| Crystal | Space group | Case | Theory | Remark | Result | measured |
|---|---|---|---|---|---|---|
| Mn2Pd3Al | P4mm | FM state | PBEsol | - | density of electronic states g(E) within roughly 0.4 eV on either side of the Fermi level 0.583 states/eV per atom; spin polarisation of the electronic states near the Fermi level -9.18 %; largest local magnetic moment (spin contribution) 3.628 μ_B | - |
| Zr2V4Mo2Si3Ge | C2 | with the lattice vectors of Zr2Ta4Mo2Si3Ge | PBEsol | - | density of electronic states g(E) within roughly 0.4 eV on either side of the Fermi level 1.015 states/eV per atom | - |
| W3GaC2 | P63/mmc | - | r2SCAN | - | density of electronic states g(E) within roughly 0.4 eV on either side of the Fermi level 0.587 states/eV per atom | - |
| Co5Ni2Si2Ge2 | P3m1 | - | LDA | - | density of electronic states g(E) within roughly 0.4 eV on either side of the Fermi level 0.911 states/eV per atom; largest local magnetic moment (spin contribution) 0.002 μ_B | - |
| La3Y3P2As4 | C2 | +1.5% uniaxial strain along [010] | v2-sregTM | - | density of electronic states g(E) within roughly 0.4 eV on either side of the Fermi level 0.117 states/eV per atom | - |
| cubic perovskite BaBiO3 | - | P = 4.5 GPa | HSE06 | doubtful: the cells may differ in a second way, such as a distortion that only some of them made, so their differences needn't come from the stated change | density of electronic states g(E) within roughly 0.4 eV on either side of the Fermi level 0.112 states/eV per atom | - |
| bcc Fe | Im-3m | parallel (FM) spin order | WC | - | density of electronic states g(E) within roughly 0.4 eV on either side of the Fermi level 0.945 states/eV per atom; spin polarisation of the electronic states near the Fermi level 35.85 %; largest local magnetic moment (spin contribution) 2.131 μ_B | Fe (Im-3m): ordered moment = 2.18 μB (for Fe, spin moment, 3d plus 4s, neutron diffraction) |
| MnCoP2 | P4/mmm | at 6 GPa | HISS | - | density of electronic states g(E) within roughly 0.4 eV on either side of the Fermi level 0.352 states/eV per atom | - |
| LaMn7O12 | Im-3 | - | PBEsol | - | density of electronic states g(E) within roughly 0.4 eV on either side of the Fermi level 0.440 states/eV per atom; spin polarisation of the electronic states near the Fermi level -21.13 %; largest local magnetic moment (spin contribution) 3.766 μ_B | LaMn7O12 (C2/m): ordered moment = 3.86 μB (for Mn, the largest, on the A-site manganese, at 1.5 K, by neutron diffraction, on a powder) |
| VGe2 | Pnma | - | r2SCAN | - | density of electronic states g(E) within roughly 0.4 eV on either side of the Fermi level 0.665 states/eV per atom | - |
| CaPdAgSn2 | F222 | F222-ordered | optB88-vdW | - | density of electronic states g(E) within roughly 0.4 eV on either side of the Fermi level 0.454 states/eV per atom | - |
| AgSbSe2 | P4mm | - | rev-vdW-DF2 | - | density of electronic states g(E) within roughly 0.4 eV on either side of the Fermi level 0.281 states/eV per atom | - |
| Ta2TiSi3C6 | P3m1 | - | optB88-vdW | doubtful: the average over energy may be far from the value at the Fermi level itself, and can even change the other way | density of electronic states g(E) within roughly 0.4 eV on either side of the Fermi level 0.308 states/eV per atom | - |
| TaSn3Te8 | P-3m1 | - | LDA | - | density of electronic states g(E) within roughly 0.4 eV on either side of the Fermi level 0.577 states/eV per atom | - |
| Sn2GeTeSe3 | P1 | P1 order with 42% unlike pairs | r2SCAN | - | density of electronic states g(E) within roughly 0.4 eV on either side of the Fermi level 0.331 states/eV per atom; ΔE relative to the Cm configuration -4.929 meV atom⁻¹ | - |
| VSi2C3 | Cmc21 | Cmc21 order with 56% unlike pairs | PBEsol | - | density of electronic states g(E) within roughly 0.4 eV on either side of the Fermi level 0.421 states/eV per atom; spin polarisation of the electronic states near the Fermi level 65.38 %; largest local magnetic moment (spin contribution) 0.845 μ_B; relative energy taking the Cmc21 atomic ordering with 44% unlike-species pairs as zero 49.68 meV atom⁻¹ | - |